DFT results

When titania(B) (space group C2/m) is calculated with LDA+U, the volume is 11.9 Å³ per atom. Experiment gives TiO2 (P42/mnm) a volume of 10.38 Å³/atom (diffraction).

When NiF2 (space group P42/mnm) (on the lattice of VF2) is calculated with PBEsol, the largest spin moment on one atom is 1.724 μB. When unstrained NiF2 (rutile, P42/mnm) is measured, the ordered moment is 2 μB (for Ni).

We ran SevenNet-l3i5 (machine-learned potential) on ScAlN<sub>2</sub> (space group P4/mmm) ((100)-plane biaxial strain: -2.4%) and found that its energy relative to the unstrained cell is 17.86 meV/atom and its mean in-plane stress, positive in tension is -12.06 GPa.

We ran MACE-MPA-0 (machine-learned potential) on Sn<sub>2</sub>PbSi (space group R3m) (+1% axial strain in the [0001] direction) and found that its energy relative to the unstrained cell is 0.447 meV/atom and its uniaxial stress, positive in tension is 0.437 GPa.

We ran PBE on rutile GeO2 (space group P42/mnm) (-1.5% uniaxial strain along [001]) and found that its calculated smallest direct gap is 1.791 eV. Experimentally, unstrained GeO2 (rutile, P42/mnm) has a band gap of 4.68 eV (10 K, optical absorption).

When SnGe (space group Imm2) (+2% [010] uniaxial strain, lateral dimensions fixed) is calculated with r2SCAN, the mean distance to the nearest neighbour is 2.632 Å, the shortest distance from Ge to its first shell of neighbours is 2.556 Å and the longest distance from Ge to its first shell of neighbours is 2.681 Å.

We ran PBE on SnGe3Si2N8 (space group Imm2) (+2% biaxial strain in the (001) plane) and found that its electron effective mass is 0.23 electron masses.

When TiCrC<sub>2</sub> (space group R-3m) ((0001)-plane biaxial strain: +1.6%) is calculated with PET-MAD-S 1.6 (machine-learned potential), the energy relative to the unstrained cell is 7.648 meV/atom and the mean in-plane stress, positive in tension is 8.126 GPa.

We ran PW91 on Ti<sub>2</sub>N<sub>2</sub>O (space group Cmc2<sub>1</sub>) and found that its volume is 16.7 Å³ per atom.

When MoTaS<sub>2</sub>Te<sub>2</sub> (space group P-6m2) is calculated with PBE+D3(BJ), the volume is 21.0 Å³ per atom.

When In<sub>2</sub>SbAs (space group P-4m2) (under 2 GPa) is calculated with PBEsol+D3(BJ), the volume is 29.8 Å³ per atom.

We ran PBEsol on TiVSi<sub>4</sub> (space group Amm2) ((010)-plane biaxial strain: -2.4%) and found that its volume is 12.9 Å³ per atom.

We ran LDA on Pd3Ni3GeSi2 (space group P-6) (at 4 GPa) and found that its density of states within about 0.2 eV of the Fermi level is 0.242 states/eV per atom.

When SnGeSi<sub>2</sub>O<sub>8</sub> (space group Pmmm) is calculated with PBEsol, the volume is 9.4 Å³ per atom.

When TaW<sub>2</sub>MoP<sub>4</sub> (space group Cm) ((001)-plane biaxial strain: -0.8%) is calculated with PBEsol, the density of states within about 0.2 eV of the Fermi level is 0.419 states/eV per atom, the energy relative to the unstrained cell is 3.064 meV/atom and the mean in-plane stress, positive in tension is -4.192 GPa.

We ran PBE on MgCu<sub>2</sub>S<sub>2</sub>Se (space group P3m1) (under 2 GPa) and found that its lattice constant a is 3.822 Å, its lattice constant c is 9.475 Å, its density is 4.080 g/cm³, its mean distance to the nearest neighbour is 2.297 Å and its mean distance from the Cu site to its 4 nearest neighbours is 2.314 Å.